Q: What does HSE06 give for TlPdCl₃ (Cmcm)?
A: The largest atomic moment is 1.25 μB, the magnetisation is 0.00 T and the lead of parallel spins over the best other order is -256 meV per magnetic atom.

Task: estimate the r2SCAN+U result for Ni₄FeO₅ (I4/m).
Answer: largest atomic moment 3.41 μB, magnetisation 0.00 T and lead of parallel spins over the best other order -103 meV per magnetic atom

Q: What does r2SCAN give for CeFe₂CP (Cmcm)?
A: The largest atomic moment is 2.21 μB, the magnetisation is 0.00 T, the size of the spin polarisation at Fermi level is 0.0 % and the lead of parallel spins over the best other order is -109 meV per magnetic atom.

Q: What does r2SCAN give for Fe7RhN (P42/mmc)?
A: The largest atomic moment is 2.97 μB, the magnetisation is 2.29 T, the size of the spin polarisation at Fermi level is 8 % and the lead of parallel spins over the best other order is 140 meV per magnetic atom.

Task: estimate the r2SCAN result for NaCrS (P4/nmm).
Answer: largest atomic moment 3.55 μB, magnetisation 0.00 T, size of the spin polarisation at Fermi level 0.0 % and lead of parallel spins over the best other order -677.7 meV per magnetic atom

Task: estimate the HSEsol result for La2BrCl2 (P-3m1).
Answer: largest atomic moment 0.29 μB and magnetisation 0.00 T

Q: What does HSE06 give for NaBiTc₂O₆ (R32)?
A: The largest atomic moment is 1.61 μB, the magnetisation is 0.00 T and the lead of parallel spins over the best other order is -224 meV per magnetic atom.

Q: What does r2SCAN give for NiTiS2 (P-3m1)?
A: The largest atomic moment is 0.70 μB, the magnetisation is 0.03 T and the size of the spin polarisation at Fermi level is 52 %.

Task: estimate the PBE result for KCr2OF5 (P4/mmm).
Answer: largest atomic moment 2.17 μB, magnetisation 0.00 T and lead of parallel spins over the best other order -154 meV per magnetic atom

Q: What does r2SCAN give for KCuAs (P6₃/mmc)?
A: The largest atomic moment is 0.05 μB, the magnetisation is 0.03 T, the size of the spin polarisation at Fermi level is 30 % and the lead of parallel spins over the best other order is 0.0 meV per magnetic atom.

Task: estimate the PBE result for potassium hypomanganate (Pmn2₁).
Answer: largest atomic moment 1.39 μB, magnetisation 0.14 T and lead of parallel spins over the best other order 0.0 meV per magnetic atom

Q: What does r2SCAN give for triiron silicide (Pm-3m)?
A: The largest atomic moment is 2.65 μB, the magnetisation is 1.90 T, the size of the spin polarisation at Fermi level is 5 % and the lead of parallel spins over the best other order is 130.8 meV per magnetic atom.
In experiments on Fe3Si (Fm-3m), the ordered moment is 2.2 μB (for Fe, the larger of two, with eight Fe neighbours) and the saturation magnetisation is 1.24 T.

Task: estimate the r2SCAN result for rutile-type vanadium(II) fluoride.
Answer: largest atomic moment 2.26 μB, magnetisation 0.00 T and lead of parallel spins over the best other order -7.8 meV per magnetic atom

Task: estimate the r2SCAN+U result for Na₂NiF₄ (P2₁/c).
Answer: largest atomic moment 1.73 μB, magnetisation 0.00 T and lead of parallel spins over the best other order -27 meV per magnetic atom

Task: estimate the r2SCAN result for KCoAsO₄ (R-3).
Answer: largest atomic moment 2.57 μB and magnetisation 0.00 T
When it is measured, the saturation moment per atom is 0.3143 μB (powder, in a saturating field, 2 K, SQUID magnetisation).

Q: What does r2SCAN give for CuCo₂FeS₄ (C2)?
A: The largest atomic moment is 3.35 μB and the magnetisation is 0.00 T.